Benchmark for CoFe(PO4)F (Cc)

Volume
- calculated, r²SCAN+U: 11.31 Å³/atom
- lab: 11.29 Å³/atom (diffraction)